DFT results

| Crystal | Space group | System | Theory | Remark | Highest-frequency Γ mode without LO–TO splitting [cm-1] | observed |
|---|---|---|---|---|---|---|
| aluminum nitride | - | at 5 gigapascals | DFT-PBEsol | without LO-TO splitting | 734 | AlN (F-43m): highest zone-centre phonon 646 cm⁻¹ (film, infrared spectroscopic ellipsometry) |
| WMo2Pt | P4/mmm | - | EAM (force field) | without LO-TO splitting | 188 | - |
| VFeP | F-43m | - | DFT-PBEsol | without LO-TO splitting | 378 | - |
| B3PAsSb | Imm2 | - | PET-OMAD-S (machine-learned potential) | without LO-TO splitting | 711 | - |
| Ca<sub>3</sub>NSb | Pm-3m, no. 221 | - | PET-OMAD-S (machine-learned potential) | without LO-TO splitting | 325 | - |
| HfNbC<sub>2</sub> | P-3m1, no. 164 | - | DFT-PBEsol | without LO-TO splitting | 639 | - |
| MgTe | Fm-3m | - | PET-OMAD-S (machine-learned potential) | without LO-TO splitting | 154 | MgTe (phase not stated): zone-centre TO phonon 235 cm⁻¹ (300 K, Raman spectroscopy) |
| HfZrCSi | P4/mmm, no. 123 | - | MACE-MPA-0 (machine-learned potential) | without LO-TO splitting | 413 | - |
| LiZnP | F-43m | -0.75% uniaxial strain along [111] | DFT-PBEsol | without LO-TO splitting | 391 | unstrained LiZnP (F-43m): highest zone-centre phonon 363 cm⁻¹ (Raman scattering) |
| ordered ZnS<sub>0.5</sub>Se<sub>0.5</sub> | P3m1, no. 156 | under biaxial strain of +1.6% in the (0001) plane | DFT-PBEsol | without LO-TO splitting | 299 | - |
| AuAg2Cd | P-3m1 | - | PET-MAD-S 1.6 (machine-learned potential) | without LO-TO splitting | 156 | - |
| Na<sub>2</sub>AuSn | F-43m, no. 216 | - | PET-OMAD-S (machine-learned potential) | without LO-TO splitting | 205 | - |
| MgZnO2 | P3m1 | - | DFT-PBEsol | without LO-TO splitting | 536 | - |
| LuIn<sub>3</sub> | Pm-3m, no. 221 | - | PET-OMAD-S (machine-learned potential) | without LO-TO splitting | 136 | - |
| inverse perovskite rubidium auride oxide | - | - | DFT-PBEsol | without LO-TO splitting | 182 | - |
| YGaN2 | P3m1 | - | DFT (LDA) | without LO-TO splitting | 649 | - |
| c-boron nitride | - | at 12 gigapascals | DFT-PBEsol | without LO-TO splitting | 1087 | BN (zinc blende, F-43m) at ambient pressure: highest zone-centre phonon 1055 cm⁻¹ (UV Raman) |
| TiPt2 | Cmmm | - | DFT-PBEsol | without LO-TO splitting | 279 | - |
| α-tin | - | under biaxial strain of +1.5% in the (001) plane | GFN1-xTB (tight binding) | without LO-TO splitting | 212 | Sn (diamond cubic (alpha-Sn), Fd-3m): highest zone-centre phonon 198 cm⁻¹ (film, 300 K, Raman spectroscopy) |
| cubic diamond (carbon) | - | ε_[001] = +0.8%, uniaxial | DFT-PBEsol | without LO-TO splitting | 1304 | unstrained C (diamond, Fd-3m): highest zone-centre phonon 1332 cm⁻¹ (single crystal, Raman) |
| half-Heusler MgCuBi | - | - | DFT-PBEsol | without LO-TO splitting | 195 | - |
| L10 AuCu | P4/mmm, no. 123 | under biaxial strain of +1.5% in the (001) plane | EAM (force field) | without LO-TO splitting | 198 | - |
| AlBN<sub>2</sub> | P-4m2, no. 115 | - | DFT-PBEsol | without LO-TO splitting | 939 | - |
| NbTiMo2 | Fm-3m | - | DFT-PBEsol | without LO-TO splitting | 275 | - |